Computed values

Within r2SCAN, HfO2 [P42/nmc] (+1.6% uniaxial strain along [110]) is found to have a volume of 11.0 Å³ per atom. As measured, unstrained HfO2 (P21/c) has a volume of 11.53 Å³/atom (diffraction).

Within PET-MAD-S 1.6 (machine-learned potential), In3S4 [Fd-3m] (+0.5% uniaxial strain along [001]) is found to have a volume of 24.1 Å³ per atom. Experiment gives unstrained In3S4 (Fd-3m) a volume of 22.02 Å³/atom (diffraction).

Within MACE-MPA-0 (machine-learned potential), In5GaS8 [I-4, #82] is found to have a volume of 24.7 Å³ per atom.

Within PBEsol, MgZn4Se4Te [Imm2, #44] ((001) plane strained biaxially by -1.2%) is found to have a volume of 24.0 Å³ per atom.

Cs2PoI6 [Fm-3m, #225] was studied in r2SCAN+D3(BJ)-ATM, where its volume equals 46.5 Å³ per atom. In the lab, it shows a volume of 45.52 Å³/atom (diffraction).

Within r2SCAN, In3GaTeS3 [Pm, #6] ((001) plane strained biaxially by +1%) is found to have a volume of 26.5 Å³ per atom.

Ba2AlAgO4 [P4/mmm] was studied in r2SCAN, where its volume equals 15.7 Å³ per atom.

Within PBEsol, Cu2Au3Sb [Cmmm] is found to have a volume of 16.4 Å³ per atom.